{"compound": "Pb4SnSe5", "space_group": "I4/mmm, no. 139", "system": "biaxial ε_∥ = +2%, (001) plane", "method": "LAK", "strain energy [meV per atom]": 8.448, "⟨σ_∥⟩ (tension positive) [GPa]": 2.078}
{"compound": "Hg2Co2OF6", "space_group": "I41/amd", "method": "PBE+U", "largest single-site spin moment (m_max) [Bohr magnetons]": 2.790}
{"compound": "Co2NiSi6", "space_group": "C2/c", "method": "vdW-DF-cx", "remark": "doubtful: it includes the strain energy of another functional's geometry", "E_f [eV atom⁻¹]": -0.48}
{"compound": "ScHg2SbO6", "space_group": "Fm-3m, no. 225", "method": "PBE", "remark": "doubtful", "density of electronic states g(E) within roughly 0.2 eV on either side of the Fermi level [states/eV per atom]": 0.220}
{"compound": "Ca2O", "space_group": "R-3m, no. 166", "method": "LDA", "calculated electronic band gap [eV]": 0.00}
{"compound": "cubic BaTiO3", "space_group": "Pm-3m, no. 221", "method": "PBE", "remark": "without LO-TO splitting", "highest optical phonon frequency at Γ [1/cm]": 452, "measured": "BaTiO3 (P4mm): highest zone-centre phonon = 515 cm⁻¹ (single crystal, Raman)"}
{"compound": "PtCuAsS2", "space_group": "Cmc2_1, no. 36", "system": "under uniaxial strain of -2.4% in the [010] direction", "method": "PBEsol", "strain energy [meV per atom]": 3.572, "axial stress under uniaxial loading (tensile positive) [GPa]": -2.793}
{"compound": "ordered LiBeAs0.5Sb0.5", "space_group": "P-6m2, no. 187", "method": "PBE+D3(BJ)", "atomic volume [A^3/atom]": 16.1}